Computed values

Pb2CdBeSe4 [P3m1] by LDA -> calculated electronic band gap 0.59 eV
Ir2FeCr [Pmmm, #47], biaxial ε∥ = +3%, (001) plane by LDA -> calculated electronic band gap 0.00 eV
NbMoSe4 [Pmma] by HSE12 -> calculated electronic band gap 0.00 eV
FeCl2F6 [R-3, #148], at 6 GPa by LDA+U -> calculated electronic band gap 0.00 eV
In3AsS3 [Cm, #8] by evGW0@r2SCAN -> calculated electronic band gap 1.47 eV
BiScNa2Se2S2 [P2/m, #10] by HSE06 -> calculated electronic band gap 2.43 eV
Cu3NiO6 [Cmmm, #65] by HSE06 (remark: doubtful) -> calculated electronic band gap 0.54 eV
Ru2ZnGa [I4/mmm], on the lattice of Fe2ZnGa by HSE06 -> calculated electronic band gap 0.00 eV
V2W2Se3Te5 [P3m1, #156] by optB88-vdW -> calculated electronic band gap 0.00 eV
Ga4Mn [Im-3m, #229], [110], [001] shear strain component = +3% by LDA (remark: not the ground state) -> calculated electronic band gap 0.00 eV; vs experiment: unstrained Ga4Mn (Im-3m): band gap 0 eV (a metal, no gap)
GaAl4Pt [P4/mmm, #123], keeping the PtAl4Si lattice by r²SCAN -> calculated electronic band gap 0.00 eV
CoRu2Sc [P4/mmm, #123] by PBEsol -> calculated electronic band gap 0.00 eV
MoCu5 [P-62m], on the lattice of MoPd5 by r²SCAN -> calculated electronic band gap 0.00 eV
BiAs3Se6 [P21/m], -0.75% biaxial strain in the (001) plane by B3LYP -> calculated electronic band gap 1.54 eV
Mo [Pm-3n] by HSE06 -> calculated electronic band gap 0.00 eV; vs experiment: Mo (phase not stated): band gap 0 eV (a metal, no gap)
BaMn2As2 [I4/mmm], -2% biaxial strain in the (100) plane by PBEsol -> calculated electronic band gap 0.00 eV; vs experiment: unstrained BaMn2As2 (I4/mmm): band gap 0.86 eV (single crystal, infrared transmission)
CuTlBrI [P3m1, #156] by GW (G0W0@HSE06) -> calculated electronic band gap 1.98 eV
In2PdNi [Pmm2, #25], biaxial ε∥ = -0.5%, (001) plane by GAM -> calculated electronic band gap 0.00 eV
SrAl2ZrO6 [R32], on the lattice of BaAl2ZrO6 by r2SCAN+rVV10 -> calculated electronic band gap 3.91 eV
CoTeI [P2_1/m, #11] by PBEsol+DMFT -> calculated electronic band gap 0.38 eV
Ru2AgCu5 [P3m1], +3% uniaxial strain along [0001] by MS-B86bl -> calculated electronic band gap 0.00 eV
TiSe [Pnma, #62], under uniaxial strain of +0.8% in the [001] direction by PBEsol -> calculated electronic band gap 0.00 eV
In2AlGa5P6Sb2 [Pm] by r²SCAN (remark: doubtful: the gap is so narrow that the bands may be crossed or inverted) -> calculated electronic band gap 0.02 eV
Au3Cr [I4/mmm, #139] by PBEsol -> calculated electronic band gap 0.00 eV
PtSnTiSe6 [P312, #149] by PBEsol+DMFT -> calculated electronic band gap 0.32 eV
FeTl12 [Im-3] by PBEsol -> calculated electronic band gap 0.00 eV
InAsF6 [R-3, #148] by HSE06 -> calculated electronic band gap 5.04 eV
NbTaO5 [Pm, #6], at 2.5 GPa by HSE06@PBE -> calculated electronic band gap 3.71 eV
AgAuZnSiTe4 [I-4] by MN15 -> calculated electronic band gap 1.72 eV
ZnCd4SeTe4 [Cm, #8] by HSE06 -> calculated electronic band gap 1.60 eV
C2H5AsO2 [P1, #1], at 4 GPa by optPBE-vdW -> calculated electronic band gap 3.80 eV
TlKCl4 [I4_1/a, #88], biaxial ε∥ = +1.5%, (100) plane by evGW@r2SCAN -> calculated electronic band gap 6.07 eV